Calculated properties

Q: What does PBEsol give for TiO2(B) in C2/m (-0.75% biaxial strain in the (100) plane)?
A: The unit-cell parameter a is 12.25 angstrom, the lattice parameter b is 3.706 angstrom, the length of lattice vector c is 6.488 angstrom, the crystal density is 3.759 g/cm3, the avg. NN distance r$_{NN}$ is 1.847 angstrom and the distance from titanium to the closest atom in its first coordination shell is 1.764 angstrom.
In the lab, TiO2 (C2/m) shows a = 12.179, b = 3.741, c = 6.525 Å (powder, diffraction, on the paper's own axes). In the lab, unstrained TiO2 (TiO2(B), monoclinic, C2/m) shows a density of 3.73 g/cm³.

Q: What does r2SCAN give for Nb3Mo3Al2 in Pmm2?
A: The unit-cell parameter a is 5.060 angstrom, the lattice parameter b is 5.069 angstrom, the length of lattice vector c is 5.054 angstrom, the crystal density is 7.950 g/cm3 and the avg. NN distance r$_{NN}$ is 2.587 angstrom.

Q: What does PBEsol give for Fe6Ga2C in P4/mmm?
A: The unit-cell parameter a is 3.759 angstrom, the length of lattice vector c is 6.994 angstrom, the crystal density is 8.173 g/cm3, the avg. NN distance r$_{NN}$ is 2.166 angstrom, the distance from gallium to the closest atom in its first coordination shell is 2.558 angstrom and the maximum first-shell bond length around gallium is 2.662 angstrom.

Q: What does r2SCAN give for MgCdZn$_4$O$_6$ in #10 (+0.8% biaxial strain in the (001) plane)?
A: The unit-cell parameter a is 5.400 angstrom, the lattice parameter b is 3.093 angstrom, the length of lattice vector c is 7.471 angstrom, the crystal density is 6.577 g/cm3, the avg. NN distance r$_{NN}$ is 2.142 angstrom and the distance from magnesium to the closest atom in its first coordination shell is 2.161 angstrom.

Q: What does PBE give for Sn$_3$Ge in #115?
A: The unit-cell parameter a is 4.551 angstrom, the length of lattice vector c is 6.448 angstrom, the crystal density is 5.332 g/cm3, the avg. NN distance r$_{NN}$ is 2.760 angstrom, the distance from tin to the closest atom in its first coordination shell is 2.730 angstrom and the maximum first-shell bond length around tin is 2.849 angstrom.

Q: What does PBE+D3(BJ) give for MoPtS$_4$ in #164 (-2% uniaxial strain along [0001])?
A: The unit-cell parameter a is 3.245 angstrom, the length of lattice vector c is 22.67 angstrom, the crystal density is 6.736 g/cm3, the avg. NN distance r$_{NN}$ is 2.419 angstrom, the distance from platinum to the closest atom in its first coordination shell is 2.407 angstrom and the maximum first-shell bond length around platinum is 2.442 angstrom.

Task: estimate the PBE result for ScNiB$_4$ in #55.
Answer: unit-cell parameter a 5.782 angstrom, lattice parameter b 11.22 angstrom and length of lattice vector c 3.251 angstrom
In the lab, it shows a = 5.785, b = 11.208, c = 3.274 Å (diffraction, on the paper's own axes).

Task: estimate the PBEsol result for SnGe$_4$Si in #44 (-1% biaxial strain in the (001) plane).
Answer: unit-cell parameter a 4.047 angstrom, lattice parameter b 4.063 angstrom, length of lattice vector c 17.48 angstrom, crystal density 5.054 g/cm3, avg. NN distance r$_{NN}$ 2.470 angstrom and distance from silicon to the closest atom in its first coordination shell 2.432 angstrom